Calculated properties

Formula & Symmetry & System & Method & Remark & Mean atomic volume [A^3/atom] & measured \\
\hline
iron nickel selenide FeNiSe$_2$ & P$\bar{3}$m1 & - & PBEsol & - & 14.3 & - \\
ordered MnSe$_{0.5}$Te$_{0.5}$ & P2/m & - & PBE & - & 21.9 & - \\
pyrite-type ZnSe$_2$ & - & -2% uniaxial strain parallel to [110] & PBEsol & - & 20.1 & - \\
cesium tin fluoride Cs$_2$SnF$_6$ & Fm$\bar{3}$m & - & PBEsol & - & 21.3 & - \\
GeSiN$_2$O & Cc & - & PBEsol & - & 12.9 & - \\
NbTi3Si2Ge2 & Pmmm & at 2.5 GPa & PET-OMat-S (machine-learned potential) & - & 15.5 & - \\
HgCdSeTe & R3m & - & PBE+D3(BJ) & - & 31.9 & - \\
rock-salt HgSe & Fm-3m & - & PET-OMAD-S (machine-learned potential) & - & 22.7 & HgSe (F-43m): volume = 28.15 Å³/atom (diffraction) \\
indium gallium oxide InGaO$_3$ & R$\bar{3}$ & - & PBEsol & - & 11.4 & InGaO3 (P63/mmc): volume = 11.42 Å³/atom (diffraction) \\
Nb$_2$CN & Pm & (100) biaxial strain, ε = -1% & r2SCAN & - & 10.9 & - \\
δ′-NbN & P63/mmc & - & PBE & - & 10.7 & volume = 10.55 Å³/atom (diffraction) \\
ordered Sn$_{0.25}$Si$_{0.75}$ & P3m1 & - & vdW-DF-C09 & - & 23.8 & - \\
sodium titanium niobium oxide NaTiNb$_2$O$_6$ & P4/mmm & - & MACE-MPA-0 (machine-learned potential) & - & 12.9 & - \\
WMoS4 & P-6m2 & +1% uniaxial strain along [11-20] & GFN1-xTB (tight binding) & doubtful: it relaxed to a cell whose proportions differ from the given one's by over 8% & 17.4 & - \\
CoNi$_3$Al$_4$ intermetallic & P4/mmm & (001) biaxial strain, ε = +1.5% & PET-OMat-S (machine-learned potential) & - & 12.1 & - \\
titanium tungsten niobium sulfide TiW$_2$NbS$_8$ & P3m1 & - & GFN1-xTB (tight binding) & - & 16.7 & - \\